ZrSeTe [#160] / DFT-r2SCAN (remark: doubtful: it includes the strain energy of another functional's geometry) / formation enthalpy -1.16 eV atom⁻¹
ZnRuP2 [#160] / DFT-PBEsol / average volume per atom 18.4 Å³/atom
ZrTiO4 (zirconium titanate) [#7] / SCAN (remark: doubtful) / reciprocal of the direction-averaged inverse hole effective mass 2.815 m₀
PbHgTe2 [#166] / WC (remark: doubtful: it includes the strain energy of another functional's geometry) / formation enthalpy -0.18 eV atom⁻¹
cubic SrTiO3 [Pm-3m] / PET-OMAD-S (machine-learned potential) / shear modulus (VRH average) 112.2 GPa / VRH Young's modulus 277.1 GPa / elastic tensor component C11 328.2 GPa / elastic tensor component C12 96.87 GPa / elastic tensor component C44 110.0 GPa / Poisson's ratio from the Hill-averaged bulk and shear moduli 0.234 [experimental value: shear modulus 116.8 GPa, Young's modulus 285 GPa, C11 315.6 GPa (cubic, single crystal, 298 K), C12 103 GPa (cubic perovskite, 298 K), C44 120.8 GPa (cubic perovskite, single crystal, 295 K, resonant ultrasound spectroscopy), Poisson's ratio 0.23]
Sr2PdO3 [#71], +2% axial strain in the [001] direction / PET-OMat-S+D3(BJ) (machine-learned potential) / average volume per atom 15.2 Å³/atom [experimental value: unstrained Sr2PdO3 (Immm): volume 15.10 Å³/atom (diffraction)]
hcp cobalt / MEAM (force field) / average volume per atom 11.1 Å³/atom [experimental value: volume 11.08 Å³/atom (diffraction)]
PdPtAsI, nanosheet, under an in-plane biaxial strain of +1% / DFT-PBEsol (remark: doubtful) / electron work function 4.88 eV
NbW2Ge3Si3 [#107] / DFT-PBEsol / average DOS within approximately ±0.2 eV of the Fermi level 0.251 states/eV per atom
ScBN2 [P3m1] / GW (G0W0 from PBE) / calculated E_gap 2.97 eV
CdZnSSe [#25], +2.4% axial strain in the [010] direction / Stillinger-Weber (force field) / average volume per atom 24.0 Å³/atom
rhombohedral perovskite cesium germanium bromide, shear strain of +0.75% between the [0001] and [11-20] directions / r2SCAN+D3(BJ) / reciprocal of the direction-averaged inverse hole effective mass 0.066 m₀
MoSi2C3 [#156], +0.5% isotropic strain within the (0001) plane / DFT-PBEsol / average DOS within approximately ±0.4 eV of the Fermi level 0.339 states/eV per atom / elastic strain energy 0.791 meV per atom / mean in-plane normal stress in the tension-positive convention 2.400 GPa
Al3PAsSb [#156], +2% axial strain in the [11-20] direction / DFT-PBE (remark: without LO-TO splitting) / top zone-centre optical mode 414 cm^-1
PtCo2NiB4 [#6], -1.5% isotropic strain within the (100) plane / DFT-r2SCAN / unit cell dimension a 4.020 Å / b lattice parameter 3.003 Å / cell length c 5.565 Å / mass per unit volume 10.26 g/cm³ / mean nearest-neighbour distance 1.956 Å / minimum first-shell distance around Ni 2.074 Å
TaPtTe4 [#10] / PBE+D3(BJ) / average volume per atom 26.0 Å³/atom